crystal	symmetry	functional	result	measured
ScNiCuGa	F-43m, cubic	r2SCAN	Sc 3d partial density of states at the Fermi level per eV per Sc atom 0.71; Ni 3d partial density of states at the Fermi level per eV per Ni atom 0.59; Cu 3d partial density of states at the Fermi level per eV per Cu atom 0.16; Ga 4s partial density of states at the Fermi level per eV per Ga atom 0.027; Ga 4p partial density of states at the Fermi level per eV per Ga atom 0.45	-
KSrPS4	Pnma, orthorhombic	HSE06	computed minimum direct energy gap 3.75 eV; bandgap calculated with spin–orbit coupling (SOC) 3.73 eV	band gap = 3.92 eV (orthorhombic, TlEuPS4 type, powder, 300 K, UV-vis diffuse reflectance)
YMg2Pt3	P4/mmm, tetragonal	r2SCAN	electron occupation of the 4d subshell per yttrium atom 2.2; EF-referenced center of mass of the occupied Y 4d partial DOS -3.24 eV; electron occupation of the 5d subshell per platinum atom 9.3; EF-referenced center of mass of the occupied Pt 5d partial DOS -3.40 eV	-
C9H16ClNO5	P-1	r2SCAN	r2SCAN Eg w/o SOC 3.94 eV	-